DFT results

According to PET-MAD-S 1.6 (machine-learned potential), InGaAl₂Se₆ (R3) (+1% uniaxial strain parallel to [112̄0]) has a V/N of 22.1 Å3/atom. According to PBEsol, Sr2Co2O5 (P4/mmm) (spins alternating (100) planes) has a V/N of 12.0 Å3/atom. Experimentally, Sr2Co2O5 (Ima2) has a volume of 13.36 Å³/atom (diffraction). According to PET-OMat-S (machine-learned potential), Na₂Re₂AsP (P4mm) has a V/N of 19.0 Å3/atom. According to PBE+D3(BJ), ScAsSe₂Te (R3m) has a V/N of 24.0 Å3/atom. At the PBE+D3(BJ) level, CuBiH₄ (Cmmm) (under an applied pressure of 3 GPa) shows a V/N of 10.3 Å3/atom. At the PET-OMAD-S (machine-learned potential) level, CuInSe₂ (I4₁/amd) shows a V/N of 19.9 Å3/atom. In experiments on CuInSe2 (I-42d), the volume is 24.24 Å³/atom (diffraction). According to PBEsol, O3-NaCoO₂ has a V/N of 9.2 Å3/atom. According to rigid-ion Morse (force field), CaSrTi₂O₆ (Amm2) (remark: doubtful) has a V/N of 11.7 Å3/atom. According to MACE-MPA-0 (machine-learned potential), NaLiNb₂O₆ (R3) (under an applied pressure of 4.5 GPa) has a V/N of 11.5 Å3/atom. At the MACE-MPA-0+D3(BJ) (machine-learned potential) level, monoclinic Ga₂O₃ (under biaxial strain of +3% in the (001) plane) shows a V/N of 11.2 Å3/atom. In experiments on unstrained Ga2O3 (C2/m), the volume is 10.44 Å³/atom (273 K, diffraction). According to PBE, Si₃Ge₅ (Pm) has a V/N of 22.6 Å3/atom. According to LDA, SnBiSbTe₄ (R3m) has a V/N of 31.8 Å3/atom.